Within vdW-DF2, a neutral Mo vacancy (VMo) (site 1 of 4) in Mo4S2SeTe5 (P3m1, trigonal) (36-atom simulation cell, with respect to the elemental phases) (remark: doubtful: it includes the strain energy of another functional's geometry) is found to have a defect formation enthalpy ΔH_f of 2.5 eV.
Within r2SCAN+D3(BJ), a freestanding sheet of Mo2WS6 (Cm, monoclinic) (1 monolayer) is found to have an electron affinity χ of 4.4 eV.
Within HSE, a neutral Mg vacancy (VMg) (site 2 of 3) in Zn2CdMg3Se6 (Cm, monoclinic) (supercell size: 36 atoms) (remark: doubtful) is found to have a total spin moment m_s of the cell of 2 μ_B.
Within GGA-PBEsol, the Bi5Sb7(010) surface (Cm, monoclinic) (13.2-Å-thick slab) (remark: doubtful: the cells may differ in a second way, such as a distortion that only some of them made, so their differences needn't come from the stated change) is found to have an electron affinity χ of 4.2 eV.
Experiment gives Fe5B2Si (I4/mcm) a = 5.556, c = 10.348 Å (tetragonal Cr5B3-type, X-ray powder diffraction). Within r²SCAN, Fe5B2Si (I4/mcm, tetragonal) is found to have a lattice parameter a of 5.544 Å and a lattice parameter c of 10.26 Å.
A freestanding sheet of NiO2 (P6_3mc, hexagonal) (4 monolayers) was studied in r2SCAN+D3(BJ), where its computed E_gap equals 1.4 eV.
Ni4Co4Fe (I4/mmm, tetragonal) was studied in r2SCAN+rVV10, where its magnetic moment per atom equals 1.4 μ_B/atom.
Mg2NiS3O (Amm2) was studied in HSE (remark: doubtful: it includes the strain energy of another functional's geometry), where its enthalpy of mixing ΔH_mix from the Cmmm end members Mg2NiO4 and Mg2NiS4 equals 109.9 meV/atom.
SnGe4Si (I-4m2, tetragonal) was studied in PET-OMat-S (machine-learned potential), where its cell volume per atom equals 25 Å³/atom.
Within DD-r2SCANH, P substituting for Si (next to 1 Si and 3 Te) in Si2Te2I (P-1) (1 in 12) is found to have a total spin moment m_s of the cell of 1 μ_B and a highest spin magnetic moment among all atomic sites of 0.338 μ_B.
Within GGA-PBEsol, AlCoRuTi (F-43m, cubic) (remark: without LO-TO splitting) is found to have a highest-frequency Γ mode without LO–TO splitting of 342 cm⁻¹.
Within HISS, a Se-for-Te substitution (SeTe) in Al2GeTe (I-42d, tetragonal) (1/10 substitution) is found to have a computed largest energy gap near the Fermi level of 1.872 eV and a computed energy of the lowest unoccupied state relative to the highest occupied state of 1.872 eV.
Within Stillinger-Weber (force field), Cd3ZnS3Te (P3m1) is found to have an isotropic shear modulus μ (Hill approximation) of 33.13 GPa, a Hill Young's modulus E_H of 85.80 GPa, an elastic stiffness coefficient c11 of 121.4 GPa, an elastic stiffness coefficient c12 of 49.56 GPa, an elastic stiffness coefficient c13 of 43.12 GPa and an elastic stiffness coefficient c33 of 113.8 GPa.
Within DSH, a Si-for-Al substitution (SiAl) in AlMg2NaS4 (I-42m, tetragonal) (1/8 substitution) is found to have a computed largest energy gap near the Fermi level of 3.875 eV, a computed energy of the lowest unoccupied state relative to the highest occupied state of 1.367 eV, a total spin moment m_s of the cell of 1 μ_B and a highest spin magnetic moment among all atomic sites of 0.203 μ_B.
the Ga2Sc3N5(010) surface (Immm, orthorhombic) (8.9-Å-thick slab) was studied in MS-PBEl, where its computed E_gap equals 1.2 eV.
Within r²SCAN, La3Mn4Sn4 (Immm) (remark: not the ground state) is found to have a magnetic moment per atom of 1.5 μ_B/atom.
Within HSE, the RhMoTaTi(110) surface (F-43m, cubic) (6.6-Å-thick slab) is found to have a WF of 4.6 eV.
A neutral H interstitial in RhNiCu6 (P4/mmm) (32-atom cell) was studied in HSE, where its N(E) within ~0.4 eV of E_F equals 0.366 states/eV per atom.
PtRuP (F-43m, cubic) was studied in r²SCAN, where its formation energy equals -0.5 eV/atom.
Cu substituting for Zn in Be3ZnSe4 (P-43m) (1 in 8) was studied in r2SCAN+D3(BJ), where its total spin moment m_s of the cell equals 1 μ_B and its highest spin magnetic moment among all atomic sites equals 0.290 μ_B.
Within GGA-PBEsol, a Cu-for-Rh substitution (CuRh) (next to 6 Lu and 3 Sn) in SnRhLu (P31m, trigonal) (1/9 substitution) is found to have a N(E) within ~0.4 eV of E_F of 0.488 states/eV per atom.
As measured, SnPdSc (P-62m) has a = 7.471, c = 3.62 Å (Fe2P type). SnPdSc (P-62m, hexagonal) was studied in r²SCAN, where its density equals 7.663 g/cm³, its mean nearest-neighbor separation equals 2.802 Å, its lattice parameter a equals 7.497 Å, its lattice parameter c equals 3.607 Å and its average bond length from Pd to its 9 closest atoms equals 2.847 Å.
A neutral S vacancy in MgCdSTe (Pmm2) (32-atom cell, from the pure elements) was studied in GGA-PBEsol, where its defect formation enthalpy ΔH_f equals 3.3 eV.
A neutral C interstitial (C_i) in In3Te (R-3m, rhombohedral) (28-atom simulation cell, with respect to the elemental phases) was studied in SevenNet-0 (machine-learned potential), where its defect formation enthalpy ΔH_f equals 2.6 eV.
Measurements on ScVO4 (I41/amd) find an optical gap of 3.49 eV (77 K, lowest band of the luminescence excitation spectrum). scheelite-type ScVO4 (I41/a) was studied in TASK, where its computed largest energy gap near the Fermi level equals 3.218 eV and its computed energy of the lowest unoccupied state relative to the highest occupied state equals 3.218 eV.
Within GGA-PBEsol, a (0001) film of Pt3Ag2 (about 12 Å thick, with Ru for the outermost Pt) is found to have a mean nearest-neighbor separation of 2.751 Å, a thickness d from the bottommost to the topmost atom of 9.376 Å and a minimum distance d_min from a substitution site to any atom in the rest of the slab of 2.807 Å.
CuCo5Ni5 (Cm, monoclinic) was studied in EAM (force field), where its cell volume per atom equals 11 Å³/atom.
An As-for-N substitution (AsN) in MnCN2 (R-3m, rhombohedral) (1/16 substitution) was studied in GGA-PBEsol, where its total spin moment m_s of the cell equals 0.000 μ_B and its highest spin magnetic moment among all atomic sites equals 4.159 μ_B.
Within GGA-PBEsol, a Fe-for-Ni substitution (FeNi) (next to 1 Ge and 11 Ni) in Ni8Ge (I4/mmm, tetragonal) (1/24 substitution) is found to have a substitutional energy of -0.2 eV.
CdAuKS2 (P2/c, monoclinic) was studied in HSE, where its lattice parameter a equals 6.988 Å, its b equals 5.585 Å, its lattice parameter c equals 7.157 Å, its density equals 5.055 g/cm³, its mean nearest-neighbor separation equals 2.554 Å and its β (conventional cell) equals 104.0 deg.
VCaRbI5Cl (P1, triclinic) was studied in HSE, where its computed E_gap equals 2.1 eV.
The (10-10) surface of Mg3Ru2PtSn3 (P-62m) (19.4 Å film) was studied in SevenNet-0 (machine-learned potential), where its surface energy σ equals 0.9 J m-2.